DFT results

crystal & space group & case & method & volume per atom [Å³/atom] & observed \\
\hline
SiSe2 & Ibam & under 6 GPa & optB86b-vdW & 22.2 & - \\
ordered Al0.75Ga0.25P0.5As0.5 & Amm2 & - & r2SCAN meta-GGA & 21.6 & - \\
NbNi5 & Cmmm & - & HISS & 11.3 & - \\
Ir2PdMg3 & Cmmm & - & HSE06 hybrid DFT & 14.9 & - \\
MnCu2Al Heusler alloy & - & - & MACE-MPA-0 (machine-learned potential) & 13.1 & volume 13.17 Å³/atom (diffraction) \\
Sc3HfSb2C2 & P3m1 & - & mBEEF & 17.6 & - \\
chalcopyrite ZnSnP2 & I-42d & - & r2SCAN meta-GGA & 22.6 & - \\
CsK2RhCl6 & R-3 & under 6 GPa & SevenNet-0 (machine-learned potential) & 25.0 & - \\